Computed values

1. CaMnAsBi (I4/mmm, no. 139), +1.5% biaxial strain in the (001) plane: PBEsol largest spin moment on one atom 3.490 μB
2. rock-salt YbS (Fm-3m): PET-OMat-S (machine-learned potential) (remark: without LO-TO splitting) highest zone-center phonon 270 cm-1 [lab value: zone-centre TO phonon 203 cm⁻¹ (77 K, IR)]
3. MgZnCl4 (P-4m2), +1% uniaxial strain along [110]: r²SCAN+D3(BJ) electron effective mass 0.45 m_e
4. α-Sr3P2O8 (R-3m, no. 166), +1.6% biaxial strain in the (0001) plane, other dimensions held: LDA (remark: without LO-TO splitting) highest zone-center phonon 1045 cm-1 [lab value: unstrained Sr3P2O8 (R-3m): highest zone-centre phonon 1071 cm⁻¹ (powder, Raman)]
5. Al4SbP3 (P-43m), +2% uniaxial strain along [001]: r2SCAN calculated band gap 0.8 eV
6. MgZn2O3 (C2/m), +1.6% uniaxial strain along [100]: mBJ calculated smallest direct gap 3.573 eV [lab value: MgZn2O3 (alloy, P63mc): band gap 3.99 eV (film, optical transmission)]
7. RbYOTe (Pmm2), -2.25% biaxial strain in the (001) plane: PBE lowest optical phonon at the zone centre (negative if imaginary) 43.43 cm⁻¹
8. MgZn3O4 (P3m1), -1.5% biaxial strain in the (0001) plane: PBE+D4 hole mass (harmonic mean over directions) 0.785 m_e
9. cubic ZrSrO3: GW (G₀W₀@PBE) calculated smallest direct gap 5.272 eV
10. Mg3B2O6 (Pnnm), -4.5% biaxial strain in the (010) plane, other dimensions held: PBEsol mean distance to the nearest neighbour 1.539 Å, shortest distance from B to its first shell of neighbours 1.361 Å, longest distance from B to its first shell of neighbours 1.382 Å
11. ZrAl2PbO6 (Imm2, no. 44), -4.5% biaxial strain in the (010) plane: SevenNet-l3i5 (machine-learned potential) energy relative to the unstrained cell 39.58 meV/atom, mean in-plane stress, positive in tension -13.07 GPa
12. Cu3In2AlO6 (C2/m), +4.5% uniaxial strain along [001]: PBEsol+D3 electron effective mass 0.48 m_e
13. Ti6GaAl5 (C2/m): PBEsol formation energy -0.4 eV/atom
14. Si5Ge2CSn2 (Imm2, no. 44): PBEsol density of states at the Fermi level 0.127 states/eV per atom
15. cubic TaAgO3: PBE electron effective mass 0.33 m_e
16. wurtzite AlAs (P6_3mc, no. 186), +3% biaxial strain in the (0001) plane: PBEsol volume 24 Å³/atom [lab value: unstrained AlAs (F-43m): volume 22.67 Å³/atom (diffraction)]
17. rocksalt TmSb: PBE lattice constant a 6.241 Å, density 7.945 g/cm³, mean distance to the nearest neighbour 3.120 Å, shortest distance from Tm to another atom 3.120 Å [lab value: a = 6.083 Å (NaCl type)]
18. VAlO4 (I-4m2, no. 119), +1% biaxial strain in the (100) plane: PBE (remark: doubtful) electron effective mass 0.45 m_e
19. In4P2NSb (Cm): r2SCAN density 5.524 g/cm³, mean distance to the nearest neighbour 2.408 Å, lattice constant a 13.61 Å, lattice constant b 4.113 Å, lattice constant c 7.182 Å, β of the conventional cell 100.6 °
20. Bi2InAg (Immm, no. 71), +2% biaxial strain in the (001) plane: PBE lattice constant a 3.611 Å, lattice constant b 4.771 Å, lattice constant c 13.49 Å, density 9.152 g/cm³, mean distance to the nearest neighbour 3.033 Å, shortest distance from Bi to its first shell of neighbours 3.075 Å
21. Pt3Hf5Si8 (Pm, no. 6), on the lattice of Ti5Pt3Si8: rev-vdW-DF2 density of states within about 0.4 eV of the Fermi level 0.341 states/eV per atom
22. NbGaCS (R3m, no. 160): PET-OMat-S (machine-learned potential) formation energy -0.2 eV/atom
23. Ti2LaKO6 (Amm2, no. 38), on the lattice of KLaHf2O6: r2SCAN calculated band gap 2.7 eV
24. ZrCdCSe (P3m1, no. 156): HSE06@PBE calculated band gap 1.6 eV
25. double perovskite Cs2AgInBr6 (Fm-3m): TPSS volume 35 Å³/atom
26. P2O2S (I4/mmm, no. 139): PBEsol (remark: doubtful) density of states within about 0.2 eV of the Fermi level 0.063 states/eV per atom
27. rhombohedral BiAgSe2: revPBE+D3(BJ) volume 24 Å³/atom [lab value: volume 24.77 Å³/atom (diffraction)]
28. MnSb2F12, nanosheet, +1.5% uniaxial strain in its plane, at right angles to a shortest lattice vector: HSE03 calculated band gap 4.4 eV
29. NbW3GeSi7 (Imm2, no. 44): PBEsol volume 14 Å³/atom
30. ordered Hf0.5Zr0.5GeO4 (Cm, no. 8): r2SCAN (remark: doubtful) electron effective mass 0.92 m_e
31. PbSi (P3m1, no. 156): MACE-MPA-0 (machine-learned potential) volume 27 Å³/atom
32. ordered MgHf0.5Zr0.5O3 (P4/mmm, no. 123): revTPSS electron effective mass 0.24 m_e